* tetragonal NbMo₂CrN₂ [P4mm], (001)-plane biaxial strain: +3%, cell clamped out of plane: r2SCAN (remark: doubtful) net magnetic moment 0.4 μB per atom
* tetragonal FeRhPt [I4mm], +3.6% [001]/[100] shear strain: WC (remark: not the ground state) net magnetic moment 1.0 μB per atom
* cubic Sr₂MnNbO₆ [Fm3̄m], starting from the Fm-3m structure: SOGGA net magnetic moment 0.2 μB per atom
* monoclinic ordered Sr₀.₅Ca₀.₅IrO₃ [C2/m]: r2SCAN net magnetic moment 0.2 μB per atom
* monoclinic CoCu₅ [C2/m]: LDA net magnetic moment 0.2 μB per atom
* FeNi2Ga [Fm-3m], spins parallel: PBEsol net magnetic moment 0.8 μB per atom [experiment: FeNi2Ga (orthorhombic martensite): saturation moment per atom 0.792 μB (5 K)]
* tetragonal Co₄InSn₂Sb [I4/mmm], in the Ag₄InSn₂Sb lattice: PBEsol net magnetic moment 0.6 μB per atom
* monoclinic Ti₂ZrMoS₈ [P2/m], -1.5% uniaxial deformation along [100]: HSE06 net magnetic moment 0.2 μB per atom
* hexagonal Mn₆NiAs₂ [P6̄2m]: vdW-DF2 (remark: doubtful) net magnetic moment 0.2 μB per atom
* rhombohedral LaCr₂AlO₆ [R3]: r2SCAN (remark: not the ground state) net magnetic moment 0.6 μB per atom
* cubic ZrFeRu₄ [F4̄3m]: r2SCAN net magnetic moment 1.0 μB per atom
* rhombohedral MoPF₆ [R3̄]: WC net magnetic moment 0.4 μB per atom
* rhombohedral MoCo₃ [R3̄m]: r2SCAN net magnetic moment 0.4 μB per atom
* La3CeCu2O8 [Amm2], at 4 GPa: BEEF-vdW net magnetic moment 0.0 μB per atom
* ludlockite PbFe₄As₁₀O₂₂: LDA (remark: not the ground state) net magnetic moment 0.4 μB per atom
* cubic ErZrCo₂ [Fm3̄m], +3% equibiaxial strain in (110): PBEsol+U (remark: doubtful: the cells may be in different spin or electronic states, so their differences needn't come from the stated change) net magnetic moment 1.0 μB per atom
* trigonal Mn₃Fe₂Pt [P3m1]: revTPSS (remark: not the ground state) net magnetic moment 2.8 μB per atom
* B2 PuS: HSEsol net magnetic moment 2.9 μB per atom
* orthorhombic Mn₄FeGe [Cmmm]: PBEsol (remark: doubtful) net magnetic moment 0.6 μB per atom
* L10 FePt [P4/mmm]: LDA net magnetic moment 1.5 μB per atom [experiment: net moment 1.7 μB/atom]
* monoclinic ordered Cu₂NiSi₀.₅Ge₀.₅O₅ [Cm], +2.25% uniaxial deformation along [001]: PBEsol (remark: doubtful: two programs disagree under PBEsol) net magnetic moment 0.2 μB per atom
* monoclinic BaEu₂Cu₆Al₃ [C2/m], (010)-plane biaxial strain: +3.6%, cell clamped out of plane: PBEsol net magnetic moment 1.2 μB per atom
* tetragonal CoPd₄Zn [P4/mmm]: vdW-DF2 net magnetic moment 0.4 μB per atom
* tetragonal Ti₃Cu₄ [I4/mmm]: PBEsol+SOC net magnetic moment 0.1 μB per atom